How well do first-principles methods describe (CH7N4)(C3H2O5N5) (P-1)?

### Volume
| source | value | notes |
|---|---|---|
| measured | 9.14 Å³/atom | 150 K, diffraction |
| r2SCAN+rVV10 | 8.68 Å³/atom | calculated |